{"formula": "orthorhombic HfSnTe₄ (hafnium tin telluride)", "sg": "Imma, orthorhombic", "xc": "GGA-PBEsol", "DOS near E_F (about ±0.4 eV) [states/eV per atom]": 0.503}
{"formula": "tetragonal NbO₂ (niobium oxide)", "sg": "I4₁/amd, tetragonal", "xc": "GGA-PBE", "DOS near E_F (about ±0.2 eV) [states/eV per atom]": 0.245}
{"formula": "CdZnSSe", "sg": "P3m1", "case": "at 2 GPa", "xc": "PET-OMAD-S (machine-learned potential)", "lowest q = 0 optical phonon frequency ν_opt (minus sign if imaginary) [1/cm]": 31.42}
{"formula": "Sr2NH", "sg": "R-3m", "xc": "PBE+D4", "formation energy from the elements [eV atom⁻¹]": -0.71}
{"formula": "hexagonal SbNbAs₂Br₂", "sg": "P6̄m2, hexagonal", "xc": "PBE+D3(BJ)", "crystal density [g/cm^3]": 5.555, "average distance from each atom to its closest neighbor [Å]": 2.801, "lattice constant a [Å]": 3.796, "cell parameter along the c axis [Å]": 12.56, "average distance from the Br site to its 3 nearest neighbors [Å]": 3.044}
{"formula": "rhombohedral PbSnSe₂ (lead tin selenide)", "sg": "R3̄m, rhombohedral", "xc": "GGA-PBE", "lattice constant a [Å]": 4.336, "cell parameter along the c axis [Å]": 21.26, "crystal density [g/cm^3]": 6.962, "average distance from each atom to its closest neighbor [Å]": 3.051}
{"formula": "hexagonal KI (potassium iodide)", "sg": "P6₃/mmc, hexagonal", "case": "under an applied pressure of 2 GPa", "xc": "GW (G₀W₀@PBE)", "calculated E_g [eV]": 6.03, "observed": "KI (B1 (NaCl-type), Fm-3m) at ambient pressure: band gap = 6.2 eV"}
{"formula": "monoclinic PtCoB₂ (platinum cobalt boride)", "sg": "P2₁/m, monoclinic", "xc": "GGA-PBE", "average distance from the Pt site to its 7 nearest neighbors [Å]": 2.358}
{"formula": "Cs2KYF6", "sg": "Fm-3m", "xc": "DFT-LDA", "remark": "without LO-TO splitting", "highest-frequency Γ mode without LO–TO splitting [1/cm]": 516}
{"formula": "ordered MoS₀.₅Se₁.₅", "case": "freestanding sheet, +4% uniaxial strain along the shortest lattice vector", "xc": "r²SCAN", "remark": "doubtful", "EA [eV]": 4.15}
{"formula": "MAX-phase GaMo₂C", "xc": "GGA-PBEsol", "DOS near E_F (about ±0.2 eV) [states/eV per atom]": 0.552}
{"formula": "monoclinic Hf₆TaNbC₈ (hafnium tantalum niobium carbide)", "sg": "C2/m, monoclinic", "case": "(001) plane strained biaxially by -4.5%", "xc": "LAK", "DOS near E_F (about ±0.4 eV) [states/eV per atom]": 0.193}
{"formula": "tausonite (TiSrO₃)", "xc": "DFT-LDA", "effective mass of electrons [m0]": 0.52, "observed": "electron mass = 1.5 mₑ (a cyclotron mass, at a low temperature, by quantum oscillations, on electron-doped single crystals)"}
{"formula": "monoclinic SnSi₄C₂Ge₃", "sg": "Cm, monoclinic", "xc": "GGA-PBEsol", "formation energy from the elements [eV atom⁻¹]": 0.20}
{"formula": "CsCl-type TlBr", "sg": "Pm-3m", "xc": "PBE0", "calculated E_g [eV]": 2.97, "observed": "band gap = 2.68 eV (CsCl type)"}
{"formula": "1T-CrTe2", "sg": "P-3m1", "xc": "rVV10", "lowest q = 0 optical phonon frequency ν_opt (minus sign if imaginary) [1/cm]": 99.09}
{"formula": "orthorhombic Ti₂NF₂I", "sg": "Pmmm, orthorhombic", "case": "lattice fixed to that of Ti₂NF₂Br", "xc": "GGA-PBEsol", "calculated E_g [eV]": 0.00}
{"formula": "cubic Lu₃InS₄ (lutetium indium sulfide)", "sg": "Pm3̄m, cubic", "xc": "GGA-PBE", "ν (Hill average)": 0.327, "longitudinal acoustic velocity (polycrystalline average) [km s⁻¹]": 4.027, "polycrystalline transverse sound velocity [km s⁻¹]": 2.041, "Debye temperature from elastic constants [K]": 247.3}
{"formula": "rhombohedral Li₂TaNbO₆ (lithium tantalum niobium oxide)", "sg": "R3, rhombohedral", "xc": "PBE0@PBE", "calculated E_g [eV]": 6.13}
{"formula": "monoclinic Na₂Li₃NiF₈ (sodium lithium nickel fluoride)", "sg": "C2/m, monoclinic", "xc": "PBE+U", "V/N [Å3/atom]": 12.2}
{"formula": "GaVC2", "sg": "R3m", "xc": "GGA-PBE", "V/N [Å3/atom]": 12.2}
{"formula": "triclinic CuMnO₂ (copper manganese oxide)", "sg": "P1̄, triclinic", "case": "under an applied pressure of 10 GPa", "xc": "GGA-PBEsol", "net magnetization [μ_B/atom]": 0.00}
{"formula": "Ta2SiGe", "sg": "Pmm2", "case": "+1.5% uniaxial strain along [010]", "xc": "GGA-PBEsol", "lowest q = 0 optical phonon frequency ν_opt (minus sign if imaginary) [1/cm]": 125.2}
{"formula": "hexagonal ordered Sn₁.₅Ge₀.₅C", "sg": "P6₃mc, hexagonal", "xc": "r²SCAN", "crystal density [g/cm^3]": 6.319, "average distance from each atom to its closest neighbor [Å]": 2.270, "lattice constant a [Å]": 3.784, "cell parameter along the c axis [Å]": 19.19, "average distance from the Sn site to its first coordination shell [Å]": 2.262}
{"formula": "MgCd2ZnTe4", "sg": "Cm", "case": "+1% biaxial strain in the (001) plane", "xc": "PET-OMAD-S (machine-learned potential)", "E_strained − E_unstrained [meV atom⁻¹]": 1.050, "average of the two in-plane principal stresses (tension taken as positive) [GPa]": 0.516}
{"formula": "15R-SiC", "sg": "R3m", "case": "-0.5% biaxial strain in the (0001) plane", "xc": "r²SCAN", "remark": "without LO-TO splitting", "highest-frequency Γ mode without LO–TO splitting [1/cm]": 950, "observed": "unstrained SiC (15R, R3m): highest zone-centre phonon = 965 cm⁻¹ (Raman)"}
{"formula": "monoclinic VSn₃S₈ (vanadium tin sulfide)", "sg": "P2/m, monoclinic", "case": "[100] axis strained uniaxially by +0.75%", "xc": "PBE+D3(BJ)", "net magnetization [μ_B/atom]": 0.06}
{"formula": "monoclinic Zn₄SnS₆ (zinc tin sulfide)", "sg": "Cc, monoclinic", "xc": "GGA-PBEsol", "average distance from the Sn site to its 4 nearest neighbors [Å]": 2.330}
{"formula": "orthorhombic GeTiO₄", "sg": "Cmmm, orthorhombic", "xc": "MACE-MPA-0 (machine-learned potential)", "bulk elastic modulus [GPa]": 189}
{"formula": "rhombohedral intermetallic ScNbCo₂Bi₂", "sg": "R3m, rhombohedral", "xc": "DFT-LDA", "formation energy from the elements [eV atom⁻¹]": -0.40}
{"formula": "CrCl3", "case": "sheet", "xc": "GGA-PBEsol", "lowest q = 0 optical phonon frequency ν_opt (minus sign if imaginary) [1/cm]": 106.9}
{"formula": "rhombohedral SnPbSi₆ (tin lead silicide)", "sg": "R3m, rhombohedral", "xc": "DFT-LDA", "formation energy from the elements [eV atom⁻¹]": 0.20}